With DFT (PBE), we obtain for ordered Hf0.5Zr0.5O2 in P-4m2, tetragonal (+2.4% biaxial strain in the (001) plane, other dimensions held) an energy difference ΔE with respect to the unstrained lattice of 21.51 meV atom⁻¹ and a mean in-plane stress (negative in compression) of 12.26 GPa.

With DFT (PBE), we obtain for Al2AsN in F-43m, cubic a density of states within about 0.4 eV of the Fermi energy of 0.149 states/eV per atom.

With HSE06@PBE, we obtain for SiCO4 in Cmmm, orthorhombic (at 8 GPa) a theoretical direct gap Eg,dir of 4.078 eV.

Calculations on CuCdSn2O6 in R3, rhombohedral with DFT (PBEsol) (remark: doubtful: the run may have ended in a false, metastable or unconverged electronic or spin state) yield a net magnetization of 0.00 μB/atom.

Calculations on AgCu3O8 in Amm2, orthorhombic with MACE-MPA-0 (machine-learned potential) (remark: doubtful: it relaxed to a cell whose proportions differ from the given one's by over 8%) yield a lowest Γ-point phonon frequency excluding acoustic modes (imaginary reported as negative) of -353.1 cm^-1.

With DFT (PBEsol), we obtain for ordered In0.6Sc0.4N in R-3m, rhombohedral (remark: without LO-TO splitting) a highest-frequency Γ mode without LO–TO splitting of 594 cm^-1.

Calculations on marcasite-type RuSb2 in Pnnm with r2SCAN+rVV10 yield a θD from the mean sound velocity of 377.1 K. When it is measured, the Debye temperature is 359 K (single crystal, calorimetric, specific heat).

Calculations on Fe2PI in R-3m, rhombohedral with DFT (LDA) yield a net magnetization of 0.39 μB/atom.

Calculations on PtAl2 in P4/mmm, tetragonal with MACE-MPA-0 (machine-learned potential) (remark: doubtful: it relaxed to a cell whose proportions differ from the given one's by over 8%) yield a lowest Γ-point phonon frequency excluding acoustic modes (imaginary reported as negative) of 88.22 cm^-1.

With GLLB-SC, we obtain for a two-dimensional structure of GeSnS2Se2 (+2.4% uniaxial strain along a shortest lattice vector, other dimensions held) a hole effective mass (harmonic mean over directions) of 0.522 m₀.

Calculations on a two-dimensional structure of ZrMo2O8 (+3.2% uniaxial strain in its plane, at right angles to a shortest lattice vector) with DFT (r2SCAN) yield a theoretical direct gap Eg,dir of 3.732 eV.

With PBE+D3, we obtain for ordered Sn1.5Ge1.5N4 in R3, rhombohedral a me* of 0.14 m₀.